First-principles data

Formula, Symmetry, System, Functional, Remark, Result, expt.
In2Ga2N3As, Pm, "+1.5% uniaxial strain along [100], other dimensions held", PET-OMAD-S (machine-learned potential), -, strain energy 2.351 meV atom⁻¹; tension-positive uniaxial stress 3.098 GPa, -
CsBe2BO3F2, R32, -, DFT (PBE), -, lowest ω_opt(Γ) (< 0 if imaginary) 65.36 1/cm; ε∞ (isotropic average) 2.276; zero-frequency electronic refractive index (directional average) 1.509; extraordinary minus ordinary refractive index -0.067, "size of the birefringence 0.0614 (single crystal, at 546 nm)"
Cs4GaVAs4, I222, -1.2% biaxial strain in the (010) plane, PET-OMat-S (machine-learned potential), -, strain energy 1.083 meV atom⁻¹; average of the two in-plane principal stresses (tension taken as positive) -0.397 GPa, -
Na3V6N11, P4bm, at 2.5 GPa, r²SCAN+rVV10, -, CBM effective mass 1.63 m_0, -
Nb2InC MAX phase, P63/mmc, +1.5% biaxial strain in the (11-20) plane, CHGNet 0.3.0 (machine-learned potential), -, atomic volume 16.4 Å³/atom, -
NbMo3S8, P-6m2, -, rSCAN, doubtful, average DOS within approximately ±0.4 eV of the Fermi level 0.181 states/eV per atom, -
KLaHfTiO6, F-43m, at 4 GPa, r2SCAN meta-GGA, doubtful, harmonic mean of the directional hole effective masses 1.293 m_0, -
NaNCO, R3m, +0.8% uniaxial strain along [0001], DFT (PBE), -, atomic volume 14.9 Å³/atom, unstrained NaNCO (R3m): volume 13.93 Å³/atom (diffraction)